First-principles data

BEEF-vdW run on PdTe2 (palladium telluride) (P-3m1) finished: volume = 26 Å³ per atom [lab value: volume 23.90 Å³/atom (113 K, diffraction)]
HSE06 run on thortveitite-type Mn2P2O7 finished: electronic permittivity = 2.89
revPBE+D3 run on rutile ZnF2 (P42/mnm) finished: energy of formation = -2.2 eV per atom [lab value: formation enthalpy -764.4 kJ/mol (298 K, fluorine bomb calorimetry)]
optB86b-vdW run on TlAgSe2 (thallium silver selenide) (P-31m) finished: volume = 28 Å³ per atom [lab value: volume 28.01 Å³/atom (diffraction)]
r²SCANh run on SrMgF4 (strontium magnesium fluoride) (P21) finished: volume = 13 Å³ per atom [lab value: volume 13.20 Å³/atom (150 K, diffraction)]
rVV10 run on Heusler LiPd2Ge (Fm-3m) finished: energy of formation = -0.6 eV per atom
B3LYP run on La3CuO2S3 (Pnma) finished: lattice constant a = 14.277 Å, lattice constant b = 3.989 Å, lattice constant c = 12.780 Å [lab value: a = 14.032, b = 3.934, c = 12.521 Å (diffraction, on the paper's own axes)]
HSE06 run on wurtzite AlN (P63mc) finished: calculated least direct gap = 5.61 eV [lab value: band gap 6.2 eV (wurtzite, 300 K, direct)]
revPBE+D3 run on cubic FeS2 finished: isotropic shear modulus = 154 GPa, isotropic Young's modulus = 357 GPa, isotropic Poisson's ratio = 0.161, elastic constant C11 = 454 GPa, elastic constant C12 = 36.7 GPa, elastic constant C13 = 36.7 GPa [lab value: shear modulus 132.5 GPa (pyrite), Young's modulus 299.9 GPa (pyrite), Poisson's ratio 0.15 (pyrite), C11 381.8 GPa (single crystal, 300 K), C12 31 GPa (pyrite, single crystal, 298 K)]
r²SCANh run on intermetallic TmAu3 (Pmmn) finished: energy of formation = -0.8 eV per atom
PBE run on intermetallic CePt (Cmcm) finished: spin moment of Ce = 0.52 μB
PBEsol run on hcp Dy (P63/mmc) (remark: 4f moments left out) finished: net moment = 0.0 μB per atom [lab value: saturation moment per atom 10.2 μB (extrapolated to 0 K)]
PBE0 run on RbAuCl4 (C2/c) finished: lattice constant a = 12.656 Å, lattice constant b = 6.017 Å, lattice constant c = 10.276 Å, cell angle β = 101.89 degrees [lab value: b = 5.902 Å (crystal structure determination, on the paper's own axes)]
r²SCAN+U run on Fe2B2O5 (P-1) finished: lattice constant a = 3.265 Å, lattice constant b = 6.134 Å, lattice constant c = 9.395 Å, cell angle α = 104.11 degrees, cell angle β = 90.67 degrees, cell angle γ = 91.83 degrees [lab value: a = 3.231, b = 6.157, c = 9.355 Å (single crystal, single-crystal diffraction, on the paper's own axes)]
B3LYP run on Co2MnSn (Fm-3m) finished: energy of formation = 0.0 eV per atom [lab value: formation enthalpy -62.5 kJ/mol (give or take 0.029, at 298 K, by direct synthesis calorimetry)]
rVV10 run on B1 HfC finished: bulk modulus = 235 GPa [lab value: bulk modulus 241 GPa (298 K)]
MS2 run on chalcopyrite ZnGeAs2 (I-42d) finished: volume = 22 Å³ per atom [lab value: volume 22.40 Å³/atom (diffraction)]
HSE06, corrected for spin-orbit coupling run on Pb3Bi(PO4)3 (Cc) finished: calculated least direct gap = 4.29 eV
revPBE run on siderite (FeCO3) finished: energy of formation = -1.1 eV per atom [lab value: formation enthalpy -740.6 kJ/mol (298 K)]
OFR2 run on pyrite-type RhSe2 finished: net moment = 0.0 μB per atom
HSEsol run on orthorhombic perovskite NaOsO3 finished: lattice constant a = 5.333 Å, lattice constant b = 7.507 Å, lattice constant c = 5.278 Å [lab value: a = 5.384, b = 7.58, c = 5.328 Å (synchrotron powder XRD, on the paper's own axes)]
r²SCAN run on 1T-PtS2 finished: highest phonon at Γ with LO-TO splitting = 340 cm⁻¹
PBE run on CsBi3Se5 (cesium bismuth selenide) (Pnma) finished: energy of formation = -0.6 eV per atom
B3LYP run on ErFeO3 (erbium iron oxide) (Pnma) (remark: 4f moments left out) finished: spin moment of Fe = 3.92 μB [lab value: ordered moment 4.6 μB (orthorhombic perovskite, for Fe, neutron diffraction)]